DFT results

Ir2Al3 (P-3m1) by r2SCAN meta-GGA → density 9.978 g/cm³, mean distance to the nearest neighbour 2.496 Å, lattice constant a 4.180 Å, lattice constant c 5.119 Å, mean distance from the Ir site to its 11 nearest neighbours 2.664 Å
Mg<sub>2</sub>SiTeSe<sub>3</sub> (Cm) by SevenNet-0 (machine-learned potential) → transverse speed of sound in a polycrystal 1.656 km/s, elastic Debye temperature 180.1 K
CoFBr (P2<sub>1</sub>/m), in the CoFCl lattice by rVV10 (remark: without LO-TO splitting) → top optical phonon 345 cm-1
AgPd<sub>2</sub>Sn (P4mm) by HSE06 hybrid DFT (remark: doubtful: the cell is unstable against strain in DFT) → elastic constant C11 108.2 GPa, elastic constant C12 118.9 GPa, elastic constant C13 97.47 GPa, elastic constant C33 181.3 GPa, elastic constant C44 23.67 GPa
BaCa2Bi2 (P-3m1) by GGA-PBEsol → mean electron mass 0.47 m_e
Mg<sub>2</sub>Cd<sub>2</sub>SeTe<sub>3</sub> (Amm2) by HSE06 hybrid DFT → computed smallest direct gap 2.039 eV
PdPt2Bi2 (R-3m), -1% biaxial strain in the (0001) plane by r2SCAN meta-GGA → volume 21 Å³/atom
Al<sub>4</sub>PBiSb<sub>2</sub> (P-4m2) by r2SCAN0 → computed band gap 1.9 eV
Ru<sub>5</sub>Ir (P-62m) by r2SCAN meta-GGA (remark: doubtful) → density of states within about 0.2 eV of the Fermi level 0.741 states/eV per atom
Zr<sub>6</sub>Ti<sub>4</sub>AgAu (I4/mmm) by SCAN+rVV10 → volume 20 Å³/atom
Au<sub>4</sub>SiP (R-3m) by HSE06 hybrid DFT → elastic constant C33 162.1 GPa, elastic constant C44 28.58 GPa, Poisson's ratio (Hill average) 0.391, longitudinal speed of sound in a polycrystal 3.503 km/s, transverse speed of sound in a polycrystal 1.482 km/s, elastic Debye temperature 189.6 K
Si-III, under biaxial strain of +1% in the (110) plane by PET-OMat-S (machine-learned potential) (remark: metallic, and in good metals electrons carry most of the heat; the lattice part leaves out scattering by electrons, so may be too high) → lowest optical phonon at the zone centre (negative if imaginary) 165.8 cm⁻¹, mean lattice thermal conductivity at 300 K 27.11 W/(m K), mean lattice thermal conductivity at 300 K with a single isotope of each element 27.81 W/(m K); vs lab value: unstrained Si (Ia-3): thermal conductivity 20 W/(m K) (polycrystal, 300 K, measured total)
Sc<sub>3</sub>Ru<sub>2</sub>Tl (P4/mmm) by GGA-PBEsol → density of states within about 0.2 eV of the Fermi level 0.463 states/eV per atom, shear modulus (Hill average) 49.58 GPa, Young's modulus (Hill average) 129.7 GPa, elastic constant C11 218.1 GPa, elastic constant C12 71.72 GPa, elastic constant C13 86.62 GPa
ZnCN<sub>2</sub> (R-3m) by GGA-PBEsol (remark: doubtful) → hole mass (harmonic mean over directions) 0.864 m_e
Ga<sub>2</sub>Te<sub>5</sub> (I4/m) by DFT-LDA → energy of formation -0.2 eV/atom
Au<sub>6</sub>TeSe<sub>6</sub> (R-3m) by SevenNet-l3i5 (machine-learned potential) (remark: doubtful: the cell is unstable against strain in DFT) → elastic constant C44 15.53 GPa, Poisson's ratio (Hill average) 0.401, longitudinal speed of sound in a polycrystal 2.899 km/s, transverse speed of sound in a polycrystal 1.178 km/s, elastic Debye temperature 136.8 K
Ni<sub>4</sub>CuAgAl<sub>6</sub> (C2/m) by DFT-LDA → density of states within about 0.4 eV of the Fermi level 0.285 states/eV per atom
MgBr<sub>2</sub> (R-3m) by rVV10 → volume 27 Å³/atom
VMoSe<sub>3</sub>Te (P3m1) by vdW-DF2 → volume 25 Å³/atom
Mg<sub>3</sub>Sn<sub>2</sub>Te<sub>5</sub> (C2/m) by r2SCAN meta-GGA → computed band gap 0.4 eV
Ru<sub>3</sub>Co<sub>2</sub>Al<sub>5</sub> (P2/m) by GGA-PBEsol → elastic Debye temperature 566.4 K
LaAuO<sub>2</sub> (R-3m), under biaxial strain of +1.5% in the (0001) plane by r2SCAN meta-GGA → energy relative to the unstrained cell 4.242 meV/atom, mean in-plane stress, positive in tension 2.298 GPa
Ag2ZnF4 (I-4) by r2SCAN+SOC → energy of formation -1.6 eV/atom
TaCo<sub>2</sub>B<sub>2</sub> (I4/mmm) by AM05 → energy of formation -0.6 eV/atom